compound & space group & system & theory & remark & result & experiment \\
\hline
La$_2$InO$_2$ & I4/mmm & +1.6% biaxial strain in the (001) plane & DFT-HSE06 & - & volume 25.1 Å^3/atom & - \\
Mn4CoIr3 & I4/mmm & - & DFT-PBEsol & without LO-TO splitting & highest phonon wavenumber at q = 0 (without LO–TO splitting) 300 1/cm & - \\
Ca$_4$FeNi$_2$C$_5$ & C2/m & -1.5% biaxial strain in the (001) plane & DFT-PBEsol & not the ground state & volume 15.1 Å^3/atom & - \\
Ta$_3$Os & Pm$\bar{3}$n & -0.75% uniaxial strain along [110] & DFT-r2SCAN & - & density 17.94 g/cc; mean nearest-neighbour distance 2.641 Å; minimum distance from Ta to its nearest neighbors 2.567 Å; distance from Ta to its farthest first-shell neighbor 3.159 Å; mean ε$_{trans}$ 0.249 % & - \\
TaNbW2Co8 & P3m1 & - & DFT-HSE06 & - & volume 11.9 Å^3/atom & - \\
MnCo3Pd2Ni2 & P-4m2 & - & DFT-HSE06 & - & calculated energy band gap 0.00 eV & - \\
TeSe & Fm$\bar{3}$m & - & RPA@r2SCAN & doubtful: it includes the strain energy of another functional's geometry & formation energy per atom 0.18 eV/atom & - \\
C$_4$H$_{10}$N$_2$O$_4$ & P2$_1$2$_1$2$_1$ & - & DFT (LDA) & - & calculated min. direct gap 4.850 eV & optical gap 5.1 eV (single crystal, UV-vis absorbance and diffuse reflectance edge) \\
Pt$_4$CuAl$_3$ & Pmmm & at 1.5 GPa & DFT-r2SCAN & - & DOS within ~0.2 eV of E$_F$ 0.245 states/eV per atom & - \\
PrTiGe & P4/nmm & +0.8% biaxial strain in the (100) plane & DFT-PBEsol & - & unit-cell parameter c 7.813 Å; density 6.866 g/cc; mean nearest-neighbour distance 2.793 Å; minimum distance from Ti to its nearest neighbors 2.679 Å; distance from Ti to its farthest first-shell neighbor 2.845 Å; perpendicular strain ε$_⊥$ along the (100) normal -1.903 % & unstrained PrTiGe (P4/nmm): a = 4.136, c = 7.913 Å (powder X-ray diffraction) \\
TiSnPtSe$_6$ & P3m1 & -1% uniaxial strain along [1-100] & rev-vdW-DF2 & - & R at 589 nm 45.83 %; refractive index at 589 nm 3.504; k at 589 nm 2.364; refractive index at 193 nm 1.355; k at 193 nm 2.118 & - \\
Hf$_2$TaWNi$_2$Si$_6$ & Cm & - & SevenNet-0 (machine-learned potential) & without LO-TO splitting & highest phonon wavenumber at q = 0 (without LO–TO splitting) 425 1/cm & - \\
Rb4IrS4 & C2/m & on the lattice of Cs4IrS4 & DFT-PBEsol & - & mean nearest-neighbour distance 2.783 Å; average Rb-site bond length (first coordination sphere) 3.800 Å & - \\
BiGaO$_2$S & P4mm & - & DFT-PBEsol & - & volume 16.0 Å^3/atom & - \\
In3Ga2As3Sb2 & Imm2 & +3% uniaxial strain along [010] & DFT-r2SCAN & - & calculated energy band gap 0.00 eV & - \\
Nb2CoNi3 & Cmmm & - & DFT-PBEsol & - & volume 12.5 Å^3/atom & - \\